Simulation summary

Compound	Space group	Functional	Result	expt.
InSrKTe₃	#63	r²SCAN+rVV10	electric field gradient Vzz at K 0.79 ×10²¹ V/m²; K-site field-gradient asymmetry parameter 0.44; magnitude of the K quadrupole coupling constant 1.15 MHz; position of the highest-frequency peak in the potassium NQR spectrum 0.594 MHz; electric field gradient Vzz at Sr 3.31 ×10²¹ V/m²; Sr-site field-gradient asymmetry parameter 0.32	-
HfAg₆F₁₂	#148	r²SCAN	electric field gradient Vzz at Ag 2.65 ×10²¹ V/m²; Ag-site field-gradient asymmetry parameter 0.40; electric field gradient Vzz at Hf 5.15 ×10²¹ V/m²; Hf-site field-gradient asymmetry parameter 0.00; magnitude of the Hf quadrupole coupling constant 420 MHz; position of the highest-frequency peak in the hafnium NQR spectrum 90.0 MHz	-
Tl₂RbSbO₄	#8	r²SCAN	electric field gradient Vzz at Rb 4.31 ×10²¹ V/m²; Rb-site field-gradient asymmetry parameter 0.40; magnitude of the Rb quadrupole coupling constant 13.9 MHz; position of the highest-frequency peak in the rubidium NQR spectrum 7.14 MHz; electric field gradient Vzz at Sb -5.09 ×10²¹ V/m²; Sb-site field-gradient asymmetry parameter 0.43	-
TlSc(SeO4)2	C2/m	r²SCAN	electric field gradient Vzz at Se -5.89 ×10²¹ V/m²; Se-site field-gradient asymmetry parameter 0.22	-
Fe2Se	Cmcm	r²SCAN+rVV10	electric field gradient Vzz at Se 11.7 ×10²¹ V/m²; Se-site field-gradient asymmetry parameter 0.95	-
ScCuRbS₃	#63	r²SCAN	electric field gradient Vzz at Rb 4.16 ×10²¹ V/m²; Rb-site field-gradient asymmetry parameter 0.23; magnitude of the Rb quadrupole coupling constant 13.4 MHz; position of the highest-frequency peak in the rubidium NQR spectrum 6.78 MHz; electric field gradient Vzz at Cu 4.11 ×10²¹ V/m²; Cu-site field-gradient asymmetry parameter 0.12	-
AlAu₃Mg₂	#65	r²SCAN	electric field gradient Vzz at Mg 0.33 ×10²¹ V/m²; Mg-site field-gradient asymmetry parameter 0.07; magnitude of the Mg quadrupole coupling constant 1.59 MHz; position of the highest-frequency peak in the magnesium NQR spectrum 0.475 MHz; electric field gradient Vzz at Al -0.68 ×10²¹ V/m²; Al-site field-gradient asymmetry parameter 0.21	-
AlZnAsSe	#160	r²SCAN	electric field gradient Vzz at Se 2.62 ×10²¹ V/m²; Se-site field-gradient asymmetry parameter 0.00	-
shcherbinaite (vanadium(V) oxide)	-	r²SCAN+rVV10	electric field gradient Vzz at V 0.94 ×10²¹ V/m²; V-site field-gradient asymmetry parameter 0.10; magnitude of the V quadrupole coupling constant 1.18 MHz; position of the highest-frequency peak in the vanadium NQR spectrum 0.254 MHz	field gradient asymmetry = 0.04 (for V, by nuclear magnetic resonance, on a single crystal), quadrupole coupling = 0.805 MHz (for V, for ⁵¹V, by nuclear magnetic resonance, on a single crystal)
NiHf₃Sb₇	#62	r²SCAN	electric field gradient Vzz at Ni 1.62 ×10²¹ V/m²; Ni-site field-gradient asymmetry parameter 0.88; magnitude of the Ni quadrupole coupling constant 6.34 MHz; position of the highest-frequency peak in the nickel NQR spectrum 3.56 MHz	-
PtPdLi₂H₆	#148	r²SCAN	electric field gradient Vzz at Li 0.00 ×10²¹ V/m²; electric field gradient Vzz at Pd 0.00 ×10²¹ V/m²; electric field gradient Vzz at H 1.18 ×10²¹ V/m²; H-site field-gradient asymmetry parameter 0.01; magnitude of the H quadrupole coupling constant 0.082 MHz; position of the highest-frequency peak in the hydrogen NQR spectrum 0.062 MHz	-
In₃Sr₉O₂	#164	r²SCAN	electric field gradient Vzz at O -0.01 ×10²¹ V/m²	-
AgPS₃	#12	r²SCAN	electric field gradient Vzz at Ag 8.49 ×10²¹ V/m²; Ag-site field-gradient asymmetry parameter 0.03; electric field gradient Vzz at P -3.68 ×10²¹ V/m²; P-site field-gradient asymmetry parameter 0.58	-
CuCeBaS₃	#63	r²SCAN+rVV10	electric field gradient Vzz at Ba 3.30 ×10²¹ V/m²; Ba-site field-gradient asymmetry parameter 0.26; magnitude of the Ba quadrupole coupling constant 18.8 MHz; position of the highest-frequency peak in the barium NQR spectrum 9.51 MHz; electric field gradient Vzz at Cu -1.87 ×10²¹ V/m²; Cu-site field-gradient asymmetry parameter 0.19	-
AgCoSc₂C	#123	r²SCAN	electric field gradient Vzz at Sc -7.07 ×10²¹ V/m²; Sc-site field-gradient asymmetry parameter 0.24; magnitude of the Sc quadrupole coupling constant 37.6 MHz; position of the highest-frequency peak in the scandium NQR spectrum 8.01 MHz; electric field gradient Vzz at Co -7.74 ×10²¹ V/m²; Co-site field-gradient asymmetry parameter 0.00	-
double perovskite lead manganese tungstate	#62	r²SCAN+U	electric field gradient Vzz at Pb -23.0 ×10²¹ V/m²; Pb-site field-gradient asymmetry parameter 0.54; electric field gradient Vzz at Mn 3.53 ×10²¹ V/m²; Mn-site field-gradient asymmetry parameter 0.67; magnitude of the Mn quadrupole coupling constant 28.1 MHz; position of the highest-frequency peak in the manganese NQR spectrum 7.87 MHz	-